Calculated properties

With r2SCAN+rVV10, we obtain for a Ba-for-K substitution in ScLiK2Cl6 [I4/m] (1/10 substitution) a calculated largest Eg near the Fermi energy of 4.428 eV and a calculated energy separation between the highest filled and lowest empty states of 0.000 eV.
When undoped BiSCl (Pnma) is measured, the band gap is 1.89 eV (experimental value quoted from Springer Materials). Calculations on a Mg-for-Bi substitution in demicheleite-(Cl) (BiSCl) (Mg doping level: 25%) with GW (G₀W₀@HSE06) yield a calculated largest Eg near the Fermi energy of 1.423 eV and a calculated energy separation between the highest filled and lowest empty states of 1.050 eV.
Calculations on a neutral O vacancy in NbOBrI2 [C2] (30-atom host supercell) with PBE0 (remark: doubtful) yield a calculated largest Eg near the Fermi energy of 1.289 eV.
Calculations on a neutral Hf vacancy in Sc2HfSiO7 [Cm] (44-atom cell) with r2SCAN yield a calculated largest Eg near the Fermi energy of 3.232 eV and a calculated energy separation between the highest filled and lowest empty states of 0.998 eV.
With optB88-vdW, we obtain for VBaKF6 [P3m1] a calculated largest Eg near the Fermi energy of 4.030 eV and a calculated energy separation between the highest filled and lowest empty states of 0.297 eV.
As measured, undoped CdK6Te4 (P63mc) has a band gap of 2.51 eV (powder, optical). With N12-SX, we obtain for a neutral K vacancy (9-fold site) in CdK6Te4 [P63mc] (44-atom host supercell) a calculated largest Eg near the Fermi energy of 2.298 eV, a total magnetic moment per cell of 1 Bohr magnetons and a max. atomic spin moment ms of 0.111 Bohr magnetons.
Calculations on neutral Al on the In site (site 1 of 5) in AlIn5PSb5 [P1] (36-atom host supercell) with revM06 yield a calculated largest Eg near the Fermi energy of 1.834 eV and a calculated energy separation between the highest filled and lowest empty states of 1.834 eV.
When undoped In2CdSe4 (phase not stated) is measured, the band gap is 1.55 eV (298 K). With SCAN+rVV10, we obtain for a neutral In vacancy (site 2 of 2) in In2CdSe4 [I-42m] (28-atom host supercell) a calculated largest Eg near the Fermi energy of 0.835 eV and a calculated energy separation between the highest filled and lowest empty states of 0.000 eV.
With HSE06, we obtain for neutral Sn on the Te site (site 6 of 7) in Sn4Ge4SeTe7 [P1] (32-atom host supercell) a calculated largest Eg near the Fermi energy of 0.232 eV and a calculated energy separation between the highest filled and lowest empty states of 0.000 eV.
With GW (G₀W₀@HSE06), we obtain for a neutral Hf-on-Si antisite in Sn2HfSiO6 [R3] (40-atom cell) a calculated largest Eg near the Fermi energy of 3.726 eV and a calculated energy separation between the highest filled and lowest empty states of 3.726 eV.
Calculations on a neutral O vacancy in CdGeTeO6 [P312] (27-atom cell) with HSE06 yield a calculated largest Eg near the Fermi energy of 2.928 eV and a calculated energy separation between the highest filled and lowest empty states of 2.928 eV.
Calculations on a N-for-O substitution in CsCOF3 [P21/c] (1/4 substitution) with r2SCAN (remark: doubtful) yield a calculated largest Eg near the Fermi energy of 3.420 eV.
Calculations on InSiTe3 [P-31m] with HSE06+D3(BJ) yield a calculated largest Eg near the Fermi energy of 0.974 eV and a calculated energy separation between the highest filled and lowest empty states of 0.974 eV.
In experiments on HgO (Pnma), the band gap is 1.9 eV (powder). With SOGGA11-X, we obtain for HgO [P3221] a calculated largest Eg near the Fermi energy of 4.308 eV and a calculated energy separation between the highest filled and lowest empty states of 4.308 eV.
With HSE06, we obtain for a Li-for-Zn substitution in ZnCd2PbSe4 [Cm] (1/4 substitution) (remark: doubtful: the k-mesh, or the interpolation on it, may be too coarse) a calculated largest Eg near the Fermi energy of 0.742 eV.
With TASK, we obtain for a neutral Mn vacancy in MnAg2MgO4 [P2/m] (32-atom host supercell) (remark: doubtful: the moment doesn't fit the electron count, so bands are partly filled on this k-mesh) a calculated largest Eg near the Fermi energy of 0.965 eV and a calculated energy separation between the highest filled and lowest empty states of 0.000 eV.
With DD-RSH-CAM, we obtain for Cd2Mg2S3Se [R3m] a calculated largest Eg near the Fermi energy of 2.909 eV and a calculated energy separation between the highest filled and lowest empty states of 2.909 eV.
When undoped Se (P3121) is measured, the band gap is 1.85 eV. With HSE12, we obtain for substitutional Be in Se [P3121] (Be doping level: 3.7%) (remark: doubtful) a calculated largest Eg near the Fermi energy of 1.583 eV and a calculated energy separation between the highest filled and lowest empty states of 1.583 eV.
With HSE06, we obtain for a neutral P vacancy (site 1 of 2) in Al4NP3 [Amm2] (32-atom host supercell) a calculated largest Eg near the Fermi energy of 0.553 eV and a calculated energy separation between the highest filled and lowest empty states of 0.000 eV.
Calculations on a neutral Bi vacancy (site 1 of 2) in CaBi2ZrO6 [R3] (30-atom cell) with HSE06 yield a calculated largest Eg near the Fermi energy of 1.823 eV, a calculated energy separation between the highest filled and lowest empty states of 1.117 eV, a total magnetic moment per cell of 1 Bohr magnetons and a max. atomic spin moment ms of 0.350 Bohr magnetons.
With HSE06, we obtain for Hg substituting for In (site 6 of 6) in In8P3As5 [Cm] (1 in 16) a calculated largest Eg near the Fermi energy of 0.365 eV and a calculated energy separation between the highest filled and lowest empty states of 0.000 eV.
With HSE06, we obtain for LiHAlPO5 [P-1] a calculated largest Eg near the Fermi energy of 7.939 eV and a calculated energy separation between the highest filled and lowest empty states of 7.939 eV.
With GW (G₀W₀@PBE), we obtain for Al5InP2As4 [P3m1] a calculated largest Eg near the Fermi energy of 1.073 eV and a calculated energy separation between the highest filled and lowest empty states of 1.073 eV.
Calculations on Pt5Nb4Ge5 [C2] with HSE06 yield a calculated largest Eg near the Fermi energy of 1.401 eV and a calculated energy separation between the highest filled and lowest empty states of 1.401 eV.
With r2SCAN+D4, we obtain for Zn5CdMg2O8 [P3m1] a calculated largest Eg near the Fermi energy of 0.655 eV and a calculated energy separation between the highest filled and lowest empty states of 0.655 eV.
Calculations on a N-for-S substitution in SnAg2CaS4 [I-42m] (1/16 substitution) with HISS (remark: doubtful: it relaxed to a cell whose proportions differ from the given one's by over 8%) yield a calculated largest Eg near the Fermi energy of 1.959 eV, a calculated energy separation between the highest filled and lowest empty states of 1.959 eV, a total magnetic moment per cell of 1 Bohr magnetons and a max. atomic spin moment ms of 0.691 Bohr magnetons.
Calculations on Hg substituting for Ga (site 1 of 3) in In3Ga3Al2P8 [Pm] (1 in 6) with r2SCAN+D3(BJ)-ATM yield a calculated largest Eg near the Fermi energy of 1.210 eV and a calculated energy separation between the highest filled and lowest empty states of 0.000 eV.
With HSE06, we obtain for Ge substituting for Ga (site 2 of 2) in Ag2CdZn3Ga2S8 [P1] (1 in 4) a calculated largest Eg near the Fermi energy of 1.416 eV, a calculated energy separation between the highest filled and lowest empty states of 0.497 eV, a total magnetic moment per cell of 1 Bohr magnetons and a max. atomic spin moment ms of 0.187 Bohr magnetons.
Experiment gives undoped SiC (21R, R3m) a band gap of 2.86 eV (exciton energy gap, at 4.2 or 6 K). Calculations on a Cd-for-Si substitution (site 3 of 7) in 21R-SiC (Cd doping level: 14.3%) with r2SCAN+rVV10 yield a calculated largest Eg near the Fermi energy of 0.370 eV and a calculated energy separation between the highest filled and lowest empty states of 0.000 eV.
Calculations on Si substituting for P in SrGeP2O8 [C2/c] (1 in 8) with HSE06 yield a calculated largest Eg near the Fermi energy of 4.572 eV, a calculated energy separation between the highest filled and lowest empty states of 1.871 eV, a total magnetic moment per cell of 1 Bohr magnetons and a max. atomic spin moment ms of 0.705 Bohr magnetons.
With revTPSS, we obtain for Ga2In2P3As [P1] a calculated largest Eg near the Fermi energy of 0.557 eV and a calculated energy separation between the highest filled and lowest empty states of 0.557 eV.
With r2SCAN0, we obtain for neutral Cd on the Hg site (next to 3 S and 1 Te) in Hg2Cd2S3Te [Pm] (32-atom host supercell) a calculated largest Eg near the Fermi energy of 1.474 eV and a calculated energy separation between the highest filled and lowest empty states of 1.474 eV.